formula & symmetry & theory & remark & result & expt. \\
\hline
Al$_2$MgSr$_6$ & Immm & r²SCAN & - & elastic constant C$_{11}$ 33.6 GPa; elastic constant C$_{12}$ 12.7 GPa; elastic constant C$_{13}$ 7.9 GPa; elastic constant C$_{22}$ 33.5 GPa; elastic constant C$_{23}$ 12.5 GPa; elastic constant C$_{33}$ 41.7 GPa & - \\
Eu$_2$Pb & Pnma & r²SCAN & - & elastic constant C$_{11}$ 26.7 GPa; elastic constant C$_{12}$ 21.2 GPa; elastic constant C$_{13}$ 7.7 GPa; elastic constant C$_{22}$ 58.9 GPa; elastic constant C$_{23}$ 34.0 GPa; elastic constant C$_{33}$ 50.1 GPa & - \\
SrAg3O4 & Pm-3n & r²SCAN & - & elastic constant C$_{11}$ 179 GPa; elastic constant C$_{12}$ 104 GPa; elastic constant C$_{44}$ 31.5 GPa & - \\
AgAlSn & P2$_1$/m & r²SCAN & - & elastic constant C$_{11}$ 114 GPa; elastic constant C$_{12}$ 46.3 GPa; elastic constant C$_{13}$ 36.9 GPa; elastic constant C$_{22}$ 106 GPa; elastic constant C$_{23}$ 61.9 GPa; elastic constant C$_{33}$ 97.5 GPa & - \\
Hf$_2$N$_4$Ta & Fd$\bar{3}$m & r²SCAN & - & elastic constant C$_{11}$ 383 GPa; elastic constant C$_{12}$ 182 GPa; elastic constant C$_{44}$ 115 GPa & - \\
F$_4$MgSr & P2$_1$/c & r²SCAN & elastically unstable & elastic constant C$_{44}$ 55.0 GPa; elastic constant C$_{55}$ 24.5 GPa; elastic constant C$_{66}$ -2.6 GPa; elastic constant C$_{15}$ -8.2 GPa; elastic constant C$_{25}$ -6.9 GPa; elastic constant C$_{35}$ -14.5 GPa & - \\
F$_5$KN & C2/m & r²SCAN+rVV10 & - & elastic constant C$_{46}$ -1.0 GPa & - \\
Bi$_2$HfRh$_2$Zr & Pm & r²SCAN & - & elastic constant C$_{11}$ 212 GPa; elastic constant C$_{12}$ 99.7 GPa; elastic constant C$_{13}$ 97.4 GPa; elastic constant C$_{22}$ 212 GPa; elastic constant C$_{23}$ 97.4 GPa; elastic constant C$_{33}$ 214 GPa & - \\
SrZr2F10 & C2/c & r²SCAN & - & elastic constant C$_{44}$ 12.1 GPa; elastic constant C$_{55}$ 57.4 GPa; elastic constant C$_{66}$ 17.0 GPa; elastic constant C$_{15}$ -5.7 GPa; elastic constant C$_{25}$ 4.1 GPa; elastic constant C$_{35}$ -11.8 GPa & - \\
hübnerite (MnO$_4$W) & - & r²SCAN+U & - & elastic constant C$_{11}$ 207 GPa; elastic constant C$_{12}$ 97.6 GPa; elastic constant C$_{13}$ 110 GPa; elastic constant C$_{22}$ 188 GPa; elastic constant C$_{23}$ 95.5 GPa; elastic constant C$_{33}$ 271 GPa & - \\
AgBaLaS$_3$ & C2/m & r²SCAN+rVV10 & - & elastic constant C$_{11}$ 84.6 GPa; elastic constant C$_{12}$ 34.2 GPa; elastic constant C$_{13}$ 38.0 GPa; elastic constant C$_{22}$ 106 GPa; elastic constant C$_{23}$ 46.7 GPa; elastic constant C$_{33}$ 85.8 GPa & - \\
LiBrO4·H2O & C2/c & r²SCAN & - & elastic constant C$_{44}$ 13.7 GPa; elastic constant C$_{55}$ 16.8 GPa; elastic constant C$_{66}$ 18.8 GPa; elastic constant C$_{15}$ 0.6 GPa; elastic constant C$_{25}$ -0.5 GPa; elastic constant C$_{35}$ -1.9 GPa & - \\
L21 AlCu$_2$Mn & - & r²SCAN & - & elastic constant C$_{11}$ 153 GPa; elastic constant C$_{12}$ 121 GPa; elastic constant C$_{44}$ 113 GPa & C11 = 136.1 GPa (300 K, sound velocities), C12 = 96.8 GPa (300 K, sound velocities), C44 = 94 GPa (bcc, 298 K) \\
CO$_3$Sr & P2$_1$/m & r²SCAN & - & elastic constant C$_{11}$ 113 GPa; elastic constant C$_{12}$ 61.4 GPa; elastic constant C$_{13}$ 52.3 GPa; elastic constant C$_{22}$ 157 GPa; elastic constant C$_{23}$ 24.5 GPa; elastic constant C$_{33}$ 92.7 GPa & - \\
Al$_4$Au$_4$Sr & I4/m & r²SCAN & - & elastic constant C$_{16}$ 3.9 GPa & - \\
C$_8$H$_{18}$Si$_2$ & P2$_1$/c & r²SCAN+rVV10 & - & elastic constant C$_{44}$ 4.5 GPa; elastic constant C$_{55}$ 4.7 GPa; elastic constant C$_{66}$ 4.9 GPa; elastic constant C$_{15}$ 0.4 GPa; elastic constant C$_{25}$ -1.3 GPa; elastic constant C$_{35}$ -0.2 GPa & - \\
La3Ir2In4 & P-6 & r²SCAN & - & elastic constant C$_{11}$ 114 GPa; elastic constant C$_{12}$ 51.3 GPa; elastic constant C$_{13}$ 73.9 GPa; elastic constant C$_{33}$ 114 GPa; elastic constant C$_{44}$ 42.9 GPa & - \\
Sc2Pd2Ga3 & C2/m & r²SCAN & - & elastic constant C$_{44}$ 76.2 GPa; elastic constant C$_{55}$ 53.5 GPa; elastic constant C$_{66}$ 35.9 GPa; elastic constant C$_{15}$ 4.2 GPa; elastic constant C$_{25}$ -6.0 GPa; elastic constant C$_{35}$ 18.6 GPa & - \\
ScRhGa2 & Cmcm & r²SCAN & - & elastic constant C$_{11}$ 205 GPa; elastic constant C$_{12}$ 90.8 GPa; elastic constant C$_{13}$ 113 GPa; elastic constant C$_{22}$ 188 GPa; elastic constant C$_{23}$ 96.1 GPa; elastic constant C$_{33}$ 143 GPa & - \\
C$_5$H$_6$O$_6$U & P2$_1$/c & r²SCAN+rVV10 & - & elastic constant C$_{44}$ 15.6 GPa; elastic constant C$_{55}$ 30.0 GPa; elastic constant C$_{66}$ 5.4 GPa; elastic constant C$_{15}$ 20.8 GPa; elastic constant C$_{25}$ 5.0 GPa; elastic constant C$_{35}$ 22.5 GPa & - \\
monoclinic AsGe & - & r²SCAN+rVV10 & - & elastic constant C$_{11}$ 43.6 GPa; elastic constant C$_{12}$ 32.3 GPa; elastic constant C$_{13}$ 15.9 GPa; elastic constant C$_{22}$ 137 GPa; elastic constant C$_{23}$ 13.0 GPa; elastic constant C$_{33}$ 102 GPa & - \\
BC$_9$F$_5$KN$_3$ & P2$_1$/c & r²SCAN & - & elastic constant C$_{46}$ -0.3 GPa & - \\
Cu$_2$SSiTe$_3$Zn & Cm & r²SCAN & - & elastic constant C$_{44}$ 40.4 GPa; elastic constant C$_{55}$ 41.4 GPa; elastic constant C$_{66}$ 19.5 GPa; elastic constant C$_{15}$ -0.8 GPa; elastic constant C$_{25}$ 0.0 GPa; elastic constant C$_{35}$ -1.0 GPa & - \\
CrGe$_2$Zr & Pbam & r²SCAN & - & elastic constant C$_{44}$ 93.3 GPa; elastic constant C$_{55}$ 93.4 GPa; elastic constant C$_{66}$ 85.0 GPa & - \\
Mg3Rh4Ge & R-3m & r²SCAN & - & elastic constant C$_{11}$ 264 GPa; elastic constant C$_{12}$ 99.2 GPa; elastic constant C$_{13}$ 89.7 GPa; elastic constant C$_{33}$ 287 GPa; elastic constant C$_{44}$ 78.9 GPa; elastic constant C$_{14}$ -2.1 GPa & - \\
O$_{14}$STe$_4$Y$_2$ & P$\bar{1}$ & r²SCAN & - & elastic constant C$_{45}$ -1.1 GPa; elastic constant C$_{46}$ 1.9 GPa; elastic constant C$_{56}$ -0.3 GPa & - \\
AuCl$_3$Cs & Pm$\bar{3}$m & r²SCAN+rVV10 & - & elastic constant C$_{11}$ 75.1 GPa; elastic constant C$_{12}$ 32.2 GPa; elastic constant C$_{44}$ 15.8 GPa & - \\
Co$_4$MgO$_{28}$P$_8$ & P1 & r²SCAN+U & - & elastic constant C$_{45}$ 5.9 GPa; elastic constant C$_{46}$ 5.1 GPa; elastic constant C$_{56}$ -5.8 GPa & - \\
C$_{10}$H$_{16}$O$_2$ & Cc & r²SCAN+rVV10 & - & elastic constant C$_{46}$ -1.8 GPa & - \\
La2Rh3PdIn2 & P3m1 & r²SCAN & - & elastic constant C$_{11}$ 130 GPa; elastic constant C$_{12}$ 70.2 GPa; elastic constant C$_{13}$ 56.3 GPa; elastic constant C$_{33}$ 98.3 GPa; elastic constant C$_{44}$ 26.1 GPa; elastic constant C$_{14}$ 2.1 GPa & - \\
InAs2Se6 & C2/c & r²SCAN+rVV10 & - & elastic constant C$_{44}$ 4.4 GPa; elastic constant C$_{55}$ 11.0 GPa; elastic constant C$_{66}$ 16.1 GPa; elastic constant C$_{15}$ 14.4 GPa; elastic constant C$_{25}$ 5.5 GPa; elastic constant C$_{35}$ 6.9 GPa & - \\
Ba$_2$In$_2$Rh & C2/m & r²SCAN & - & elastic constant C$_{44}$ 17.3 GPa; elastic constant C$_{55}$ 17.2 GPa; elastic constant C$_{66}$ 10.5 GPa; elastic constant C$_{15}$ 1.0 GPa; elastic constant C$_{25}$ 6.2 GPa; elastic constant C$_{35}$ 0.9 GPa & - \\